Calculated properties

α-MoCl3 (space group C2/m) | r²SCAN+rVV10 | maximum local spin moment 1.522 μ_B
CoFe (space group P-6m2), (11-20) surface, 4.8 Å film | PBE (remark: doubtful) | maximum local spin moment 2.820 μ_B
Mo1 S4 W1 (space group P-3m1), Bi at the Mo position (Bi(Mo)), substitution level 1/8 | HSE06 | maximum local spin moment 0.207 μ_B
Li2CuMo2O8 (space group P-1) | PBE+U | maximum local spin moment 0.703 μ_B
Ag2 Cl6 Re1 (space group R-3) | r²SCAN+rVV10 | maximum local spin moment 2.447 μ_B
BTaO4 (space group I41/amd), W substituting for Ta, 1 in 6 | PBEsol (remark: doubtful) | maximum local spin moment 0.690 μ_B
GdOF (space group R-3m) | PBEsol | maximum local spin moment 6.784 μ_B
H2 K1 N1 (space group P2_1/m), neutral H vacancy (V(H)), periodic cell with 32 atoms | r²SCAN (remark: doubtful) | maximum local spin moment 0.606 μ_B
ilmenite-type LiNbO3 (space group R-3), neutral antisite Nb on the Li sublattice (Nb(Li)), periodic cell with 40 atoms | PBEsol (remark: doubtful) | maximum local spin moment 0.639 μ_B
In1 N3 Sc1 Y1 (space group P3m1), Sr at the Sc position (Sr(Sc)), substitution level 1/4 | mBJ | maximum local spin moment 0.151 μ_B
Cl3 Co1 Cs1 (space group P6_3/mmc) | HSE06 | maximum local spin moment 2.668 μ_B [measured: ordered moment 3.11 μB (for Co, extrapolated to 0 K, by neutron diffraction, on a single crystal)]
In1 Mn1 Ni2 (space group Fm-3m), (110) slab, film thickness 4.3 Å | PBE (remark: doubtful: the result may have an error that comes from the set-up or the analysis) | maximum local spin moment 3.640 μ_B
La3FeO6 (space group R3) | RPBE | maximum local spin moment 3.977 μ_B
Cr1 Mn1 O4 (space group P2_1/m) | PBEsol | maximum local spin moment 2.795 μ_B
Al2 F10 Fe1 Mn1 (space group C2/m) | HSE06 | maximum local spin moment 4.190 μ_B
CrCdSTe (space group P3m1), (11-20) surface, 3.8 Å film | PBEsol | maximum local spin moment 3.309 μ_B
Ni2SbPS6 (space group P31m), neutral Sb-on-Ni antisite, 30-atom cell | rev-vdW-DF2 | maximum local spin moment 0.480 μ_B
Al2 In1 O6 Sc1 (space group R3), W at the Sc position (W(Sc)), substitution level 1/4 | PBE (remark: doubtful) | maximum local spin moment 2.109 μ_B
HfSnGe2Si2N8 (space group P1), neutral Si vacancy (site 2 of 2), 28-atom cell | r²SCAN (remark: doubtful) | maximum local spin moment 0.594 μ_B
Cr1 Ge1 Te3 (space group R-3), 2D slab, number of layers: 1 | HSE06 | maximum local spin moment 3.400 μ_B
ReO3-type WO3, N at the O position (N(O)), N doping level: 16.7% | r²SCAN (remark: doubtful) | maximum local spin moment 0.598 μ_B
Al1 Bi1 Fe2 O6 (space group R3) | AM05 | maximum local spin moment 3.678 μ_B
Nb1 O8 Ti1 Zr2 (space group Pmmm) | PBEsol | maximum local spin moment 0.261 μ_B
Ni3 O6 S1 (space group R3) | PBE (remark: not the ground state) | maximum local spin moment 1.579 μ_B
Fe1 Mo2 O8 Rb1 (space group P-3m1), (10-10) slab, film thickness 9.7 Å | LDA | maximum local spin moment 1.216 μ_B
Cd1 Mn1 Te2 (space group Cm) | HSE06 | maximum local spin moment 4.426 μ_B
Cl3 Fe1 (space group P312) | PBEsol | maximum local spin moment 3.898 μ_B [measured: Cl3 Fe1 (R-3): ordered moment 4.3 μB (for Fe, 4.2 K, neutron diffraction)]
CsH2PO4 (space group P21/m), neutral Cs vacancy, 32-atom cell | PBEsol (remark: doubtful: the cell's symmetry or starting geometry may have kept it from a lower structure) | maximum local spin moment 0.129 μ_B
Cr1 F6 V1 (space group R-3) | PBEsol | maximum local spin moment 2.907 μ_B | VF3–CrF3 mixing energy (R-3c endmembers as reference) 11.18 meV/atom
Al2 As1 In2 P3 (space group R3m), neutral Al vacancy (V(Al)) (next to 3 As and 1 P), periodic cell with 32 atoms | r²SCAN | maximum local spin moment 0.150 μ_B
Ge3 N8 Si3 (space group Pm), neutral Ge vacancy (V(Ge)) (site 1 of 3), periodic cell with 28 atoms | PBE (remark: doubtful) | maximum local spin moment 0.316 μ_B
Cl6 Mn1 Sn1 (space group R3), 2D slab, 2-layer stack | PBE | maximum local spin moment 4.354 μ_B